First-principles data

r²SCAN run on Ta₄Os [I4/m] finished: mean atomic volume = 17 Å^3/atom
r²SCAN run on Si₆₄O [R-3m], spin-paired calculation finished: mean atomic volume = 20 Å^3/atom
r²SCAN run on Sc₄C₂Se [R-3m] finished: mean atomic volume = 17 Å^3/atom
r²SCAN run on RbAgO₂ [Cmcm] finished: mean atomic volume = 21 Å^3/atom
r²SCAN run on MnGa₄Al [I4/mcm] finished: mean atomic volume = 17 Å^3/atom
r²SCAN run on TbPd₅Ga₂ [I4/mmm] finished: mean atomic volume = 16 Å^3/atom
r²SCAN run on Mg₂B [P-3m1] finished: mean atomic volume = 16 Å^3/atom
HSE06+D3 run on CsYHgS₃ [Cmcm] finished: mean atomic volume = 27 Å^3/atom
r²SCAN+rVV10 run on AgHC₂O₂ [P2₁/c] finished: mean atomic volume = 11 Å^3/atom
r²SCAN run on Ta₃W₄ [I4/mmm] finished: mean atomic volume = 17 Å^3/atom
r²SCAN run on AgV₃O₈ [P2₁/m] finished: mean atomic volume = 12 Å^3/atom
r²SCAN+rVV10 run on C₆N₁₆ [P6₃/m] finished: mean atomic volume = 12 Å^3/atom [observed: volume = 12.27 Å³/atom (190 K, diffraction)]
r²SCAN run on CaNi₃Al₂ [P6/mmm] finished: mean atomic volume = 15 Å^3/atom
r²SCAN run on SrAuIn [Pnma] finished: mean atomic volume = 26 Å^3/atom
r²SCAN run on Mg5TeS4 [I4/mmm] finished: mean atomic volume = 20 Å^3/atom
r²SCAN+rVV10 run on Au₂TlBi₄ [P4₂/mnm] finished: mean atomic volume = 29 Å^3/atom
HSE06 run on Cu₈Ti₁₅SnO₄₀ [P1] finished: mean atomic volume = 11 Å^3/atom
r²SCAN run on CaNiF₆ [R-3] finished: mean atomic volume = 13 Å^3/atom
r²SCAN run on CaMg6Ga2 [R-3m] finished: mean atomic volume = 24 Å^3/atom
r²SCAN run on NbWB2 [Amm2] finished: mean atomic volume = 11 Å^3/atom
r²SCAN run on alpha-AgVO₃, spin-paired calculation finished: mean atomic volume = 14 Å^3/atom [observed: AgVO3 (C2/c): volume = 14.08 Å³/atom (diffraction)]
r²SCAN+rVV10 run on CuMgInTe3 [Cm] finished: mean atomic volume = 31 Å^3/atom
HSE06+D3 run on CuGa₃As₂Se₂ [P-4m2] finished: mean atomic volume = 22 Å^3/atom
r²SCAN+rVV10 run on Pt₄Cu₃ [R-3m] finished: mean atomic volume = 14 Å^3/atom